Calculated properties

Gd₃Y₅O₁₂ (space group P1) / DFT-r2SCAN / E_form -3.81 eV/atom
Pb₃(BO₃)₂ (space group C2/m) / DFT-HSE06 / E_form -1.75 eV/atom
RbLiTiF₆ (space group P312) / DFT-r2SCAN / E_form -3.51 eV/atom
Sr₈Cu₃In₄N₅ (space group Immm) / DFT-r2SCAN / E_form -0.63 eV/atom
ZrS₃ (space group P2₁/m) / r²SCAN+rVV10 / E_form -1.44 eV/atom [measured: formation enthalpy = -1.606 eV/atom (powder, assessed value from Chemical Thermodynamics of Zirconium)]
SrCaMgBi₂ (space group Cmc2₁) / r²SCAN+rVV10 / E_form -0.96 eV/atom
Li₂ZnGeTe₄ (space group I4̄) / HSE06+D3 / E_form -0.58 eV/atom
chalcopyrite ZnSiAs2 (space group I-42d) / DFT-HSE06 / E_form -0.27 eV/atom [measured: formation enthalpy = -92.9 kJ/mol, or -0.241 eV/atom]
Zr₄AuIn₃ (space group P4/mmm) / r²SCAN+rVV10 / E_form -0.48 eV/atom
YCo₂B₂C (space group I4/mmm) / DFT-PBEsol / E_form -0.49 eV/atom
SnSe (space group Pnma) / HSE06+D3 / E_form -0.51 eV/atom [measured: formation enthalpy = -91 kJ/mol, or -0.472 eV/atom]
CdGaPS (space group R3m) / r²SCAN+rVV10 / E_form -0.61 eV/atom